DFT results

K3Na2AuO2Te (P-4m2), +1% biaxial strain parallel to (001) by DFT-PBEsol → electron band mass 1.10 m_e
RbAuC2 (P42/mmc) by DFT-PBEsol (remark: doubtful: two programs disagree under PBEsol) → calculated band gap 1.90 eV
LaPd2Al2 (P4/nmm), +1.5% biaxial strain parallel to (001) by DFT (r2SCAN) (remark: doubtful) → density of electronic states g(E) within roughly 0.2 eV on either side of the Fermi level 0.594 states/eV per atom
C5H4N2O3S2 (P-1), at p = 1 GPa by r2SCAN+D3(BJ) → lattice parameter along the a axis 5.678 Å, cell length b 7.244 Å, lattice constant c 8.778 Å, ρ_calc 2.063 g cm⁻³, mean nearest-neighbour (NN) spacing 1.232 Å, shortest bond length from S to its first coordination sphere 1.731 Å [measured: C5H4N2O3S2 (P-1): a = 5.833, b = 7.459, c = 9.197 Å (293 K, X-ray diffraction, on the paper's own axes)]
GaSCl (P3m1) by N12 (remark: doubtful: it includes the strain energy of another functional's geometry) → formation energy from the elements -0.88 eV atom⁻¹
ZnRh7 (Fm-3m) by HSE12 → calculated band gap 0.00 eV
Si7Ge2Sn5 (R3m), -1.6% biaxial strain parallel to (10-10) by hybrid DFT (HSE06) → calculated band gap 0.23 eV
SrLa2SnO6 (R3), -1% biaxial strain in the (0001) plane by hybrid DFT (HSE06) → εzz (z normal to the (0001) plane) 1.310 %
ScPd2Ga4 (R-3m) by DFT (r2SCAN) → bulk elastic modulus 113 GPa
Cd2MgSe2Te (P3m1) by DFT (LDA) → formation energy from the elements -0.64 eV atom⁻¹
In3Al2N4Sb (R3m), at p = 4.5 GPa by PET-MAD-S 1.6 (machine-learned potential) → cell volume per atom 15.8 Å³ per atom
Cd4Zn4Se7Te (P3m1), +6.75% [11-20]/[0001] shear strain by DFT-PBEsol → total energy per atom referenced to zero strain 5.513 meV/atom, tangential stress 1.013 GPa